Computed values

LiZnBiF6 [P3, trigonal] was studied in RPA@r2SCAN, where its enthalpy of formation equals -2.58 eV per atom.
Within MS2, MgPtIn [F-43m, cubic] is found to have an enthalpy of formation of -0.55 eV per atom.
Within PET-MAD-S 1.6 (machine-learned potential), Ba4SbTe2Cl [I4/mmm, tetragonal] is found to have an enthalpy of formation of -2.06 eV per atom.
Within AM05, PdPtAgGa [I4/mmm, tetragonal] (remark: doubtful: it includes the strain energy of another functional's geometry) is found to have an enthalpy of formation of -0.43 eV per atom.
Zr2N [Pnnm, orthorhombic] was studied in MS-PBEl, where its enthalpy of formation equals -1.23 eV per atom.
Within LDA, Na2Pd3O4 [Immm, orthorhombic] (remark: doubtful: it includes the strain energy of another functional's geometry) is found to have an enthalpy of formation of -1.12 eV per atom.
NbOClBr2 [C2, monoclinic] was studied in optB88-vdW, where its enthalpy of formation equals -2.01 eV per atom.
Within PBEsol, ordered BeCd0.5Zn0.5Te2 [P3m1, trigonal] is found to have an enthalpy of formation of -0.30 eV per atom.
Within PBEsol, LiYS2 [I-42d, tetragonal] is found to have an enthalpy of formation of -1.66 eV per atom.
AgMnInS3 [P1] was studied in HSE06, where its enthalpy of formation equals -0.76 eV per atom.
HfTa3Nb2Au2 [I4mm, tetragonal] was studied in PBEsol, where its enthalpy of formation equals -0.13 eV per atom.
Pd2RhIn3 [P-3m1, trigonal] was studied in HSE06, where its enthalpy of formation equals -0.67 eV per atom.
Within PBEsol, In4AlGaP2As4 [Cm, monoclinic] is found to have an enthalpy of formation of -0.24 eV per atom.
PtAuIn2 [P-3m1, trigonal] was studied in OFR2, where its enthalpy of formation equals -0.44 eV per atom.
Within r2SCAN, ordered Ru2CS0.5Se0.5 [P-6m2, hexagonal] is found to have an enthalpy of formation of 0.26 eV per atom.
ZrNiSi2 [P4/nmm, tetragonal] was studied in PBEsol, where its enthalpy of formation equals -0.76 eV per atom.
Ta3W2Co [P4/mmm, tetragonal] was studied in RPA@r2SCAN, where its enthalpy of formation equals -0.07 eV per atom.
Pd5Al3 [Cmmm, orthorhombic] was studied in rVV10 (remark: doubtful: it includes the strain energy of another functional's geometry), where its enthalpy of formation equals -0.73 eV per atom.
Within r2SCAN+D3(BJ), Ge2SnS3Se3 [P3m1] is found to have an enthalpy of formation of -0.33 eV per atom.
Pb2Sn2HgSe5 [Cm, monoclinic] was studied in PET-MAD-S 1.6 (machine-learned potential), where its enthalpy of formation equals -0.48 eV per atom.
Within mBEEF, Rb2AgRhH6 [P-3m1, trigonal] is found to have an enthalpy of formation of -0.30 eV per atom.
Within rMS-RPBEl, aluminum tetraoxycarbide (Al4CO4) [Cmc21, orthorhombic] is found to have an enthalpy of formation of -2.22 eV per atom. When it is measured, the formation enthalpy is -2303 kJ/mol (powder, 298.15 K, vapour pressure measurements).
Within SevenNet-l3i5 (machine-learned potential), La2Ni2GaAs [P-6m2, hexagonal] is found to have an enthalpy of formation of -0.82 eV per atom.
Cd3Ir2Ag [P4/mmm] was studied in MS-PBEl, where its enthalpy of formation equals 0.27 eV per atom.
Within MS-B86bl, NbVS3Te [P3m1] (remark: doubtful: it includes the strain energy of another functional's geometry) is found to have an enthalpy of formation of -0.77 eV per atom.
VPd2Ag [P4/mmm, tetragonal] was studied in LDA, where its enthalpy of formation equals -0.19 eV per atom.
ordered LaSc2In0.5Ga2.5 [I4/mmm, tetragonal] was studied in r2SCAN+SOC, where its enthalpy of formation equals -0.62 eV per atom.
Within LDA, ZrPdSi [P-62m, hexagonal] (remark: doubtful: it includes the strain energy of another functional's geometry) is found to have an enthalpy of formation of -1.03 eV per atom.
Within optPBE-vdW, ordered Ti0.5Hf0.5WN2 [Pmm2, orthorhombic] (remark: doubtful: it includes the strain energy of another functional's geometry) is found to have an enthalpy of formation of -1.00 eV per atom.
Within r2SCAN, PbPtS2Se2 [Imm2] is found to have an enthalpy of formation of -0.30 eV per atom.
SrYPt2 [Amm2] was studied in PET-MAD-S 1.6 (machine-learned potential), where its enthalpy of formation equals -1.05 eV per atom.
SrHfPd2 [P4/mmm, tetragonal] was studied in rVV10, where its enthalpy of formation equals -0.63 eV per atom.